DFT results

| crystal | space group | system | observed | method | volume [Å3/atom] |
|---|---|---|---|---|---|
| Hf$_{2}$S$_{3}$Se$_{3}$Zr | P3m1 | at 2 GPa | - | r²SCAN+D3(BJ) | 22.7 |
| foordite (tin niobate) | - | -3.6% uniaxial strain along [100] | unstrained SnNb2O6 (C2/c): volume 12.87 Å³/atom (diffraction) | SevenNet-0 (machine-learned potential) | 13.5 |
| ordered K$_{0.5}$Rb$_{0.5}$LiS | P4mm | - | - | DFT-r2SCAN | 22.6 |
| AgAuPtY | I$\bar{4}$m2 | +1% uniaxial strain along [001] | - | PET-OMat-S (machine-learned potential) | 19.1 |
| Lu$_{4}$S | R$\bar{3}$m | - | - | MACE-MPA-0 (machine-learned potential) | 26.2 |
| Cs2H2S | I4/mmm | - | - | DFT-HSE06 | 27.6 |
| Ca2V2O7 | P-1 | +2% biaxial strain in the (001) plane | - | DFT-PBEsol | 13.3 |
| Br$_{3}$Fr$_{2}$I$_{2}$K$_{3}$ | C2/m | - | - | PET-MAD-S 1.6 (machine-learned potential) | 47.1 |